CaIr2O12Sr7 in R32
functional: HSE06
computed band gap: 1.38 eV

Au2MoO4 in C222
functional: HSE06
computed band gap: 0.63 eV

Li3(O2)F in R-3m
functional: HSE06
computed band gap: 4.76 eV

CaPtSi in P213
functional: r2SCAN
computed band gap: 0.00 eV

AgAlAs4Ge2 in I-4
functional: HSE06
computed band gap: 0.59 eV

strontium dialuminate (SrAl4O7) in C2/c
functional: HSE06
computed band gap: 5.55 eV
lab value: SrAl4O7 (C2/c): optical gap = 5.11 eV (powder, doped with 15% Dy3+, combustion synthesis, UV absorption)

LaN3SrTi in C2/c
functional: HSEsol
computed band gap: 2.85 eV

disilicon dinitride oxide (Si2ON2) in Aea2
functional: HSE06
computed band gap: 6.57 eV

copper chromium disulfide (CuCrS2) in P21/m
functional: HSE06
computed band gap: 1.72 eV
lab value: CuCrS2 (R3m): band gap = 0.83 eV (nanostructure, UV-vis-NIR absorption)

ScBr3 in R-3c
functional: G0W0 with spin-orbit coupling
computed band gap: 4.58 eV
lab value: ScBr3 (R-3): optical gap = 3.5 eV (p to d band edge, approximate, optical absorption)

Al6HfMgO18Sr6 in R-3
functional: r2SCAN
computed band gap: 4.58 eV

LuO4Pa in P4/mmm
functional: HSE06
computed band gap: 3.98 eV